First-principles data

ScCu2 [I4/mmm] was studied in GGA-PBE, where its density of states within about 0.2 eV of the Fermi level equals 0.398 states/eV per atom and its mean Fermi velocity equals 4.954 10⁵ m/s.
Nb2RuCu [I4/mmm] was studied in WC, where its density of states within about 0.2 eV of the Fermi level equals 0.766 states/eV per atom and its mean Fermi velocity equals 4.533 10⁵ m/s.
Within revPBE, CuRuTi₂ [P4/mmm] is found to have a density of states within about 0.2 eV of the Fermi level of 0.943 states/eV per atom and a mean Fermi velocity of 2.716 10⁵ m/s.
Within r²SCAN, Zr [Fm-3m] is found to have a density of states within about 0.2 eV of the Fermi level of 1.423 states/eV per atom, a mean Fermi velocity of 4.940 10⁵ m/s, a Drude plasma energy (mean over directions) of 6.538 eV and a resistivity times mean free path, ρλ (mean over directions) of 6.174 10⁻¹⁶ Ω m².
Within GGA-PBEsol, Br₃CsHg [Pm-3m] (remark: doubtful) is found to have a density of states within about 0.2 eV of the Fermi level of 0.155 states/eV per atom.
β-MgPd₃ [Pm-3m] was studied in WC, where its density of states within about 0.2 eV of the Fermi level equals 0.920 states/eV per atom and its mean Fermi velocity equals 3.363 10⁵ m/s.
TiAl [P2/m] was studied in GGA-PBEsol, where its density of states within about 0.2 eV of the Fermi level equals 0.707 states/eV per atom, its shear modulus (Hill average) equals 62.71 GPa, its Young's modulus (Hill average) equals 159.8 GPa, its Poisson's ratio (Hill average) equals 0.274, its longitudinal speed of sound in a polycrystal equals 7.179 km/s and its transverse speed of sound in a polycrystal equals 4.006 km/s. As measured, TiAl (P4/mmm) has a shear modulus of 66 GPa. As measured, TiAl (γ, P4/mmm) has a Young's modulus of 175 GPa and a Poisson's ratio of 0.238.
B1 tantalum carbide (uniaxially strained by +3.6% along [001], zero transverse strain) was studied in r²SCAN, where its density of states within about 0.2 eV of the Fermi level equals 0.314 states/eV per atom, its mean Fermi velocity equals 9.664 10⁵ m/s, its Drude plasma energy (mean over directions) equals 8.210 eV, its Drude plasma energy (in the basal plane) equals 8.305 eV, its Drude plasma energy (along c) equals 8.015 eV and its resistivity times mean free path, ρλ (mean over directions) equals 7.201 10⁻¹⁶ Ω m². When unstrained TaC (Fm-3m) is measured, the plasma energy is 7.9 eV (fit to optical phase data).